{"formula": "LaY3As4 (lanthanum yttrium arsenide)", "sg": "Cmmm, No. 65", "xc": "AM05", "electronic DOS in a window of about ±0.2 eV centered on the Fermi energy [states/eV per atom]": 0.114}
{"formula": "CoPd intermetallic", "sg": "R-3m, No. 166", "case": "at 10 GPa", "xc": "DFT (LDA)", "electronic DOS in a window of about ±0.2 eV centered on the Fermi energy [states/eV per atom]": 1.089, "avg. Fermi velocity vF [10⁵ m/s]": 3.573, "spin polarisation in the vicinity of the Fermi level [%]": -72.20, "maximum atom-resolved spin moment [μ_B]": 1.826, "lab value": "CoPd (alloy, Fm-3m) at ambient pressure: ordered moment = 2 μB (for Co, neutron diffuse scattering)"}
{"formula": "RbKNaAs (rubidium potassium sodium arsenide)", "sg": "P63mc, No. 186", "xc": "DFT (LDA)", "arithmetic mean of the Voigt and Reuss shear moduli [GPa]": 10.99, "isotropic Young's modulus in the Voigt–Reuss–Hill (VRH) scheme [GPa]": 27.54, "c11 [GPa]": 37.40, "c12 [GPa]": 12.49, "c13 [GPa]": 10.24}
{"formula": "Pd2AgSb (palladium silver antimonide)", "sg": "P4/mmm, No. 123", "xc": "DFT-PBEsol", "Debye temperature from elastic wave velocities [K]": 190.5}
{"formula": "BaSr2RuSb2O6", "sg": "P3m1, No. 156", "case": "+1% biaxial strain in the (0001) plane", "xc": "LAK", "electronic DOS in a window of about ±0.4 eV centered on the Fermi energy [states/eV per atom]": 0.293}
{"formula": "NaCa4Ta3O12 (sodium calcium tantalum oxide)", "sg": "Im-3m, No. 229", "xc": "MN12-SX", "computed minimum direct energy gap [eV]": 4.939}
{"formula": "TaMoSi3C5", "sg": "P3m1, No. 156", "xc": "AM05", "computed bandgap energy [eV]": 0.00}
{"formula": "CoCuAl2 intermetallic", "sg": "Cmme, No. 67", "xc": "PET-OMat-S (machine-learned potential)", "bulk elastic modulus [GPa]": 143}
{"formula": "Cu2FeAlO4 (copper iron aluminum oxide)", "sg": "P-31m, No. 162", "xc": "DFT-r2SCAN", "ρ_calc [g cm⁻³]": 5.359, "average nearest-neighbor distance [angstrom]": 1.873, "unit-cell edge length a [angstrom]": 5.089, "length of lattice vector c [angstrom]": 11.35}
{"formula": "LuPo (lutetium polonide)", "sg": "P63/mmc, No. 194", "xc": "PET-MAD-S 1.6 (machine-learned potential)", "bulk elastic modulus [GPa]": 50}
{"formula": "Sc2MnCdC", "sg": "P4/mmm", "xc": "DFT-PBEsol", "average volume per atom [A^3/atom]": 15.7}
{"formula": "ordered MgS0.25Se0.5Te0.25", "sg": "C222, No. 21", "xc": "PET-OMat-S (machine-learned potential)", "average volume per atom [A^3/atom]": 27.6}
{"formula": "NbCoCu4 intermetallic", "sg": "F-43m, No. 216", "case": "-1.5% biaxial strain in the (001) plane", "xc": "HSEsol", "energy relative to the unstrained structure [meV/atom]": 6.030, "mean in-plane stress σ∥ (positive = tensile) [GPa]": -5.525}
{"formula": "Ti6Ga2O (titanium gallium oxide)", "sg": "Fm-3m, No. 225", "xc": "DFT-PBEsol", "lowest optical phonon frequency at Γ (imaginary shown as negative) [cm^-1]": 156.1}
{"formula": "Ba3SrNb2O9 (barium strontium niobium oxide)", "sg": "P63/mmc, No. 194", "xc": "DFT-r2SCAN", "computed bandgap energy [eV]": 3.93}
{"formula": "SrZrTeO6", "sg": "P312, No. 149", "case": "at 6 GPa", "xc": "DD-r2SCANH", "photon energy at which the absorption coefficient reaches 10 μm⁻¹ [eV]": 7.210, "R at 589 nm [%]": 7.728, "RI at 589 nm": 1.770, "extinction coefficient κ (λ = 589 nm)": 0.000, "RI at 193 nm": 2.045, "extinction coefficient κ (λ = 193 nm)": 0.006}